DFT results

PBE+D3(BJ) gives the S$_{\mathrm{Te}}$ defect (site 2 of 4) in ordered In$_{0.25}$Ga$_{0.75}$Te (space group P3m1) (on 1 of 16 sublattice sites) a lattice constant a of 4.113 Å, a lattice constant c of 16.70 Å, a mean distance from the doped site to its 3 nearest neighbours of 2.554 Å and a change in volume per atom of -1.565 %.
DFT-PBEsol gives Si substituting for As in Ag3AsS3 (space group R3c) (1 in 4) a lattice constant a of 10.23 Å, a lattice constant c of 9.302 Å, a mean distance from the doped site to its 3 nearest neighbours of 2.214 Å and a change in volume per atom of -1.847 %.
DFT-PBEsol gives In5BN4P2 (space group P3m1) a lattice constant a of 3.544 Å and a lattice constant c of 18.05 Å.
DFT-PBE predicts that the Ag$_{\mathrm{Si}}$ defect in ordered Sn$_{0.5}$Si$_{0.5}$O$_2$ (space group Cmmm) (on 1 of 4 sublattice sites) has a lattice constant a of 6.446 Å, a lattice constant b of 6.560 Å, a lattice constant c of 3.058 Å, a mean distance from the doped site to its 6 nearest neighbours of 2.107 Å and a change in volume per atom of 5.445 %.
DFT-PBEsol predicts that ordered Ta$_{0.5}$Nb$_{0.5}$N (space group P-6m2) has a lattice constant a of 2.951 Å, a lattice constant c of 5.534 Å, a density of 12.01 g/cm³, a mean distance to the nearest neighbour of 2.192 Å and a shortest distance between two atoms of 2.190 Å.
As measured, CaGe2 (R-3m) has a = 3.99, c = 30.645 Å (6-layer polytype, powder, X-ray diffraction). DFT-PBEsol predicts that β-calcium digermanide has a lattice constant a of 3.990 Å, a lattice constant c of 29.91 Å, a density of 4.479 g/cm³, a mean distance to the nearest neighbour of 2.686 Å and a shortest distance between two atoms of 2.521 Å.
DFT-PBE predicts that the C$_{\mathrm{N}}$ defect (site 4 of 4) in ordered In$_{0.25}$Ga$_{0.75}$N (space group Pc) (doped with 12.5% carbon) has a lattice constant a of 6.378 Å, a lattice constant b of 5.735 Å, a lattice constant c of 6.330 Å, a mean distance from the doped site to its 4 nearest neighbours of 2.044 Å and a change in volume per atom of 1.286 %.
DFT-r2SCAN predicts that the Pb$_{\mathrm{Si}}$ defect in alpha-strontium disilicide (on 1 of 16 sublattice sites) has a lattice constant a of 6.623 Å, a mean distance from the doped site to its 3 nearest neighbours of 2.698 Å and a change in volume per atom of 3.673 %.
DFT-PBEsol predicts that ordered Si$_{0.5}$Sn$_{0.5}$ (space group Ama2) has a lattice constant a of 4.216 Å, a lattice constant b of 11.99 Å, a lattice constant c of 8.508 Å, a density of 4.533 g/cm³, a mean distance to the nearest neighbour of 2.488 Å and a shortest distance between two atoms other than H of 2.408 Å.
DFT-PBEsol gives the Al$_{\mathrm{As}}$ defect in As2 Mn2 Sr1 (space group P-3m1) (on 1 of 12 sublattice sites) (remark: not the ground state) a lattice constant a of 3.958 Å, a lattice constant c of 7.300 Å, a mean distance from the doped site to its 4 nearest neighbours of 2.460 Å and a change in volume per atom of 0.899 %.
DFT-r2SCAN gives C substituting for N in H4NF (space group P63mc) (1 in 6) a lattice constant a of 4.622 Å, a lattice constant c of 7.012 Å, a mean distance from the doped site to its 4 nearest neighbours of 1.241 Å and a change in volume per atom of 7.915 %.
DFT-PBEsol gives In substituting for Sr in cubic SrF2 (space group Fm-3m) (1 in 8) a lattice constant a of 5.741 Å, a mean distance from the doped site to its 8 nearest neighbours of 2.459 Å and a change in volume per atom of -0.766 %.